First-principles data

InAlO3 (P63/mmc), (10-10) surface, 8.5 Å film
functional: HSE06
computed Eg: 2.90 eV

rhombohedral In₂GaAl₂As₅(112̄0) (#160), d_slab = 8.3 Å
functional: vdW-DF-cx
electron affinity χ: 3.84 eV

WC-type tungsten mononitride
functional: r2SCAN
volume per atom: 10.2 Å^3/atom
experiment: volume 10.23 Å³/atom (diffraction)

cubic tricobalt tetraoxide (#227), C(O) center, 6.25% C doping
functional: PBE
remark: doubtful: the cells may be in different spin or electronic states, so their differences needn't come from the stated change
lattice constant a: 8.095 Å
avg. dopant–NN distance (4 neighbors): 1.868 Å
volume change per atom: 2.331 %

rhombohedral Y₂Ni₂BiSb(112̄0) (#160), d_slab = 9.1 Å
functional: BLYP
E_vac − E_VBM: 2.96 eV

tetragonal NbW₂Mo₂ (#107)
functional: PBE
electronic density of states near the Fermi level (within about 0.4 eV): 0.452 states/eV per atom

hexagonal ordered Mo₀.₅W₀.₅N (#187)
functional: r2SCAN
lattice constant a: 2.861 Å
unit cell dimension c: 17.25 Å

monoclinic VNbO₄ (#14)
functional: r²SCAN+D3(BJ)
remark: doubtful: it includes the strain energy of another functional's geometry
heat of formation: -2.80 eV/atom